Calculated properties

When substitutional Bi on the Sr site in tetragonal SrTiO₃ (I4/mcm) (1 in 8) is calculated with GGA-PBEsol, the calculated widest DOS gap near the Fermi level E_F is 2.203 eV and the calculated HOMO-LUMO gap is 0.000 eV. As measured, undoped SrTiO3 (perovskite, I4/mcm) has a band gap of 3.26 eV (single crystal, 3 K, optical absorption).
When substitutional Sn on the Si site (site 1 of 2) in FeSi₂ (Cmce) (1 in 16) is calculated with r²SCAN, the calculated widest DOS gap near the Fermi level E_F is 0.738 eV and the calculated HOMO-LUMO gap is 0.738 eV. In the lab, undoped FeSi2 (β, orthorhombic, Cmce) shows a band gap of 0.87 eV (298 K, direct).
We ran DFT-LDA on YScAlInN₄ (Cm) and found that its calculated widest DOS gap near the Fermi level E_F is 1.185 eV and its calculated HOMO-LUMO gap is 1.185 eV.
When Ca₃GeN₃ (R3̄) is calculated with GW (G₀W₀@r2SCAN), the calculated widest DOS gap near the Fermi level E_F is 1.314 eV and the calculated HOMO-LUMO gap is 1.314 eV.
We ran HSE on SrH₂O₂ (Pnma) and found that its calculated widest DOS gap near the Fermi level E_F is 5.923 eV and its calculated HOMO-LUMO gap is 5.923 eV.
When a neutral vacancy on the O sublattice (site 2 of 4) in AgNiSO₄F (P1̄) (32-atom cell) is calculated with HSE, the calculated widest DOS gap near the Fermi level E_F is 3.735 eV, the calculated HOMO-LUMO gap is 3.735 eV, the total magnetization of the cell is 0.000 Bohr magnetons and the max. atomic spin moment m_s is 1.781 Bohr magnetons.
When substitutional F on the O site (next to 1 Fe and 1 Ti) in SrBiFeTiO₆ (R3) (1 in 24) is calculated with GGA-PBEsol (remark: not the ground state), the calculated widest DOS gap near the Fermi level E_F is 0.419 eV and the calculated HOMO-LUMO gap is 0.000 eV.
We ran HSE on a neutral vacancy on the As sublattice in MgAs₂O₆ (P3̄1m) (27-atom cell) and found that its calculated widest DOS gap near the Fermi level E_F is 2.204 eV, its calculated HOMO-LUMO gap is 1.474 eV, its total magnetization of the cell is 5 Bohr magnetons and its max. atomic spin moment m_s is 0.650 Bohr magnetons.
When substitutional Tl on the K site in KCuO (I4/mmm) (1 in 12) is calculated with WC, the calculated widest DOS gap near the Fermi level E_F is 1.365 eV and the calculated HOMO-LUMO gap is 1.365 eV.
When substitutional Cu on the Zn site in ZnBr₂ (P4₂/nmc) (1 in 8) is calculated with rVV10, the calculated widest DOS gap near the Fermi level E_F is 2.135 eV and the calculated HOMO-LUMO gap is 0.000 eV.
When pyrochlore In₂Ge₂O₇ is calculated with HISS, the calculated widest DOS gap near the Fermi level E_F is 4.229 eV and the calculated HOMO-LUMO gap is 4.229 eV. Experiment gives In2Ge2O7 (C2/m) a band gap of 4.43 eV.
We ran TM on wolframite-type NiMoO₄ (remark: not the ground state) and found that its calculated widest DOS gap near the Fermi level E_F is 0.829 eV and its calculated HOMO-LUMO gap is 0.829 eV. Experimentally, it has a band gap of 1.7 eV (polycrystal, 295 K, optical reflectance edge).
When TiS3 (P21/m) is calculated with r2SCAN+D3(BJ), the calculated widest DOS gap near the Fermi level E_F is 0.493 eV and the calculated HOMO-LUMO gap is 0.493 eV. Experimentally, TiS3 (P21/m) has a band gap of 1.3 eV.
We ran HSE on substitutional Ga on the Mg site in karrooite (MgTi₂O₅) (Cmcm) (25% Ga) and found that its calculated widest DOS gap near the Fermi level E_F is 3.950 eV, its calculated HOMO-LUMO gap is 0.000 eV, its total magnetization of the cell is 0.991 Bohr magnetons and its max. atomic spin moment m_s is 0.169 Bohr magnetons. When undoped MgTi2O5 (pseudobrookite, Cmcm) is measured, the band gap is 3.4 eV.
We ran HSE on a neutral interstitial Cu atom in ordered Ca₂NCl₀.₅I₀.₅ (R3̄m) (32-atom cell) and found that its calculated widest DOS gap near the Fermi level E_F is 2.939 eV and its calculated HOMO-LUMO gap is 0.000 eV.
When substitutional Hg on the Ga site in ordered Ga₀.₅Al₀.₅BAs₂ (Amm2) (1 in 4) is calculated with DD-RSH-CAM, the calculated widest DOS gap near the Fermi level E_F is 0.390 eV and the calculated HOMO-LUMO gap is 0.000 eV.